Calculated properties

MgCd2Te3 in Cmc21, -2.25% uniaxial strain along [001] / r2SCAN / static εr: 9.1
Al3AgAs2Te2 in P-4m2, -1.6% biaxial strain in the (100) plane / PET-OMAD-S (machine-learned potential) / elastic strain energy: 4.316 meV/atom / mean in-plane stress σ∥ (positive = tensile): -1.643 GPa
CdAg2GeS4 in I-4 / LMBJ / theoretical minimum vertical band gap: 1.983 eV; vs expt.: CdAg2GeS4 (orthorhombic, Pna2_1, Pna21): band gap = 2.32 eV
Al4InP3N2 in R3m / r2SCAN / near-Fermi-level density of states (DOS, window half-width ≈ 0.2 eV): 0.052 states/eV per atom
SnScIO6 in P312, +2.4% biaxial strain in the (0001) plane / HISS / theoretical minimum vertical band gap: 2.619 eV
LiO in P42/mnm, +0.8% uniaxial strain along [100] / AM05 (remark: without LO-TO splitting) / maximum zone-center phonon frequency (no LO-TO splitting): 863 cm⁻¹; vs expt.: unstrained LiO (P63/mmc): highest zone-centre phonon = 790 cm⁻¹ (powder, Raman)
VTi5C3 in P31m / HSE06 / lowest zone-center optical phonon frequency (negative if imaginary): 174.1 cm⁻¹
CaKP in P4/nmm / PBEsol / elastic stiffness constant C13: 19.54 GPa / elastic stiffness constant C33: 42.99 GPa / elastic stiffness constant C44: 6.26 GPa / VRH Poisson's ratio: 0.304 / vL (polycrystal): 4.560 km s⁻¹ / polycrystalline transverse sound velocity: 2.421 km s⁻¹
IrTa8 in I4/mmm / r2SCAN / lowest zone-center optical phonon frequency (negative if imaginary): 93.11 cm⁻¹
YHfInAl in P4mm / r2SCAN (remark: doubtful) / Fermi velocity averaged over the Fermi surface: 3.517 10⁵ m/s
RuPSe in P21/c / PET-OMAD-S (machine-learned potential) / heat of formation: -0.54 eV/atom
Ba2MgCdAu4Zn2 in C222 / r2SCAN / vL (polycrystal): 2.929 km s⁻¹ / polycrystalline transverse sound velocity: 1.330 km s⁻¹ / Debye characteristic temperature from elastic data: 154.5 K
ZnMgHg4Se4Te2 in C222 / PBEsol / VRH shear modulus G: 15.17 GPa / Young's modulus E in the Hill approximation: 41.23 GPa / Γ-point frequency of the computational cell's topmost phonon branch: 265.4 cm⁻¹ / mixing energy relative to Hg2ZnSe2Te and Hg2MgSe2Te in the I-4m2 structure: -1.243 meV/atom / VRH Poisson's ratio: 0.359 / vL (polycrystal): 3.137 km s⁻¹
RuHfY4 in P4/mmm / HSE06 / heat of formation: -0.14 eV/atom
BaNiSn2Ge in I4mm / WC / cell volume per atom: 23.1 Å³/atom
Rb2PbZnF6 in Fm-3m, at 7.5 GPa / vdW-DF / cell volume per atom: 16.8 Å³/atom
ordered Sn0.5Ge0.5S2 in I-4, +4.5% biaxial strain in the (100) plane, other dimensions held / r2SCAN (remark: without LO-TO splitting) / maximum zone-center phonon frequency (no LO-TO splitting): 378 cm⁻¹
SnMnCu2SSe3 in Cm / HSE06 (remark: doubtful) / theoretical VBM–CBM gap: 0.88 eV
HgRb2GeSe4 in I-42m / AM05 / heat of formation: -0.80 eV/atom
BaSr2Pb3S6 in C2/m / r2SCAN / cell volume per atom: 28.2 Å³/atom
MoPtGe in P21/m / PBEsol / near-Fermi-level density of states (DOS, window half-width ≈ 0.2 eV): 0.601 states/eV per atom / VRH shear modulus G: 55.09 GPa / Young's modulus E in the Hill approximation: 151.8 GPa / VRH Poisson's ratio: 0.378 / vL (polycrystal): 4.604 km s⁻¹ / polycrystalline transverse sound velocity: 2.040 km s⁻¹
ordered Al2Se1.5S1.5 in P1 / SOGGA / cell volume per atom: 22.6 Å³/atom
Cu3TaSeS2Te in Cm / PET-OMat-S (machine-learned potential) / cell volume per atom: 23.0 Å³/atom
HgBe3S2Se2 in Fmm2 / PBEsol / hole effective mass (harmonic mean over directions): 0.326 mₑ / VRH shear modulus G: 40.79 GPa / Young's modulus E in the Hill approximation: 104.2 GPa / Γ-point frequency of the computational cell's topmost phonon branch: 564.7 cm⁻¹ / mixing energy relative to Be2SSe and Hg2SSe in the P-4m2 structure: 52.27 meV/atom / VRH Poisson's ratio: 0.278
Ga2Ir6Y3Gd in R3m / HSE06 / cell volume per atom: 17.8 Å³/atom
LiSnGaF6 in P312 / DD-RSH-CAM / theoretical minimum vertical band gap: 7.561 eV
SrLiSb in P4/nmm / LDA (remark: doubtful) / hole effective mass (harmonic mean over directions): 0.256 mₑ
Sc3In3Sn2GeAl3 in P-1 / HSE06 / cell volume per atom: 20.7 Å³/atom
HfPSe in Immm / r2SCAN+SOC / cell volume per atom: 18.9 Å³/atom
LaCoO3 in R-3c / vdW-DF / heat of formation: -2.43 eV/atom; vs expt.: formation enthalpy = -1232 kJ/mol, or -2.554 eV/atom (powder, 298.15 K, acid solution calorimetry)
ordered Ga0.25Al0.75P0.75Sb0.25 in Cm / HSE06 / lowest zone-center optical phonon frequency (negative if imaginary): 66.99 cm⁻¹
ordered Sc0.5Ga0.5BN2 in Cmmm / LDA / near-Fermi-level density of states (DOS, window half-width ≈ 0.2 eV): 0.150 states/eV per atom